Computed values

1. Cd<sub>2</sub>RbCsP<sub>2</sub> in P-3m1, trigonal: GGA-PBEsol incompressibility 32 GPa
2. Hg<sub>2</sub>Cd<sub>2</sub>S<sub>3</sub>Te in Pm, monoclinic, neutral antisite Te on the S sublattice (TeS) (site 2 of 3), supercell size: 32 atoms, reference: pure elements: r²SCAN formation energy E<sub>f</sub> 0.4 eV
3. VTi<sub>2</sub>Se<sub>6</sub> in C2/m, monoclinic: mBEEF (remark: doubtful: it includes the strain energy of another functional's geometry) enthalpy of formation -1.0 eV per atom
4. AlB2-type MnB<sub>2</sub>, Ge on the Mn site (GeMn), substitution level 1/8: PBEsol+DMFT (remark: not the ground state) long-time d-shell moment in the paramagnet (maximum over sites) 2.699 Bohr magnetons, max. d-shell μ<sub>inst</sub> 3.116 Bohr magnetons
5. MoW<sub>2</sub>S<sub>4</sub>Te<sub>2</sub> in Cm, monoclinic: HSE06+D3 length of lattice vector a 16.82 angstrom, b 3.256 angstrom, unit cell dimension c 6.853 angstrom, ρ 7.770 g cm⁻³, mean nearest-neighbor separation 2.455 angstrom, cell angle beta (conventional cell) 105.4 deg
6. NbRh2Zn in I4/mmm, (100) surface, 4.0 Å film: GGA-PBEsol surface energy γ 2.4 J/m^2
7. Ba2Pt3Zn6 in P-62m: PET-MAD-S 1.6 (machine-learned potential) cell volume per atom 21 Å³ per atom
8. Sn5Se5S in C2/m, (010) surface, 8.7 Å film: WC computed VBM–CBM gap 0.0 eV
9. Ir<sub>4</sub>Fe<sub>3</sub>Cr(100) surface in I4/mmm, tetragonal, film thickness 3.7 Å: r²SCAN (remark: doubtful: it includes the strain energy of another functional's geometry) surface energy γ 2.9 J/m^2
10. MgYbGe in Pnma, orthorhombic, neutral antisite Mg on the Ge sublattice (MgGe), supercell size: 24 atoms, reference: pure elements: r²SCAN (remark: doubtful) formation energy E<sub>f</sub> 2.8 eV
11. Ga<sub>6</sub>Ti in P6<sub>3</sub>/mmc, hexagonal, Sc on the Ti site (ScTi), substitution level 1/6: GGA-PBEsol DOS within ~0.4 eV of E<sub>F</sub> 0.383 states/eV per atom
12. AlMnTe<sub>4</sub> in P2/m, monoclinic, 2D sheet, 2-layer slab: rev-vdW-DF2 (remark: doubtful) DOS within ~0.2 eV of E<sub>F</sub> 0.450 states/eV per atom
13. Mo<sub>4</sub>SSe<sub>4</sub>Te<sub>3</sub> in Cm, monoclinic, neutral antisite Mo on the Se sublattice (MoSe) (site 4 of 4), supercell size: 24 atoms, reference: pure elements: PET-OMat-S (machine-learned potential) (remark: doubtful: it includes the strain energy of another functional's geometry) formation energy E<sub>f</sub> 4.9 eV
14. NbRhSi in Pnma, neutral Nb-on-Rh antisite, 24-atom cell: TM DOS within ~0.4 eV of E<sub>F</sub> 0.511 states/eV per atom
15. PtSn<sub>2</sub>Hf<sub>2</sub>Se<sub>10</sub>, 2D sheet: vdW-DF-C09 electron affinity (EA) 5.1 eV
16. ZnMgSr(11-20) surface in P-6m2, hexagonal, film thickness 12.0 Å: r²SCAN work function φ 3.0 eV
17. Ta3Nb3Pt2 in R32: vdW-DF3-opt2 DOS within ~0.2 eV of E<sub>F</sub> 1.184 states/eV per atom
18. CuIn2PSe2 in I-4m2, (100) surface, 4.1 Å film: HSE electron affinity (EA) 4.0 eV
19. Zn<sub>2</sub>NiSc<sub>3</sub>(100) surface in Cmmm, orthorhombic, film thickness 11.6 Å: DFT-LDA DOS within ~0.2 eV of E<sub>F</sub> 0.853 states/eV per atom
20. anatase TiO<sub>2</sub>, Au on the Ti site (AuTi), substitution level 1/10: HSE substitution energy 12.4 eV
21. Hf<sub>2</sub>MgO<sub>5</sub>(001) surface in Cmcm, orthorhombic, film thickness 10.4 Å: r²SCAN surface energy γ 1.9 J/m^2
22. Ti4CuGa5 in P4/m, (110) surface, 4.4 Å film: HSE DOS within ~0.2 eV of E<sub>F</sub> 0.686 states/eV per atom
23. Sn<sub>3</sub>ZrS<sub>6</sub>Te<sub>2</sub> in Cm, monoclinic, P on the S site (PS) (site 2 of 4), substitution level 1/12: PET-OMat-S (machine-learned potential) substitution energy 1.3 eV
24. Zn<sub>3</sub>PtLa<sub>4</sub> in P4/mmm, tetragonal, neutral antisite La on the Zn sublattice (LaZn) (14-fold site), supercell size: 32 atoms, reference: pure elements: r2SCAN+rVV10 formation energy E<sub>f</sub> 1.1 eV
25. CdZn2HgSTe3 in Amm2: MACE-MPA-0 (machine-learned potential) incompressibility 41 GPa
26. ilmenite-type SnCaO<sub>3</sub>, Ir on the Ca site (IrCa), substitution level 1/8: GGA-PBEsol substitution energy 8.6 eV
27. BiSrNa, film, in (10-10) orientation,, ca. 7 Å thick, in the ordered crystal's own setting: GGA-PBEsol computed E<sub>g</sub> (direct) 0.182 eV
28. MoCrCN in P-3m1, trigonal: GGA-PBEsol (remark: without LO-TO splitting) highest Γ-point phonon frequency 734 1/cm
29. Al<sub>2</sub>VTi, film, in (100) orientation,, approximately 8 Å in thickness, {110}-oriented in the parent tetragonal frame, gallium in place of the outermost aluminum: HSE computed VBM–CBM gap 0.0 eV
30. Cd3ZnO4 in Cmmm, neutral O vacancy (next to 5 Cd and 1 Zn), 32-atom cell: r²SCAN computed maximum bandgap in the neighbourhood of the Fermi energy 0.229 eV, computed energy of the lowest unoccupied state relative to the highest occupied state 0.229 eV [experiment: undoped Cd3ZnO4 (alloy, Fm-3m): optical gap 2.8 eV]
31. In2BiSe4 in Imma: GGA-PBEsol enthalpy of formation -0.4 eV per atom
32. Al<sub>9</sub>Ni<sub>2</sub>Sr in P6/mmm, hexagonal, neutral Ni vacancy (VNi), cell size N<sub>atoms</sub> = 24: PBEsol+DMFT long-time d-shell moment in the paramagnet (maximum over sites) 0.031 Bohr magnetons, max. d-shell μ<sub>inst</sub> 0.962 Bohr magnetons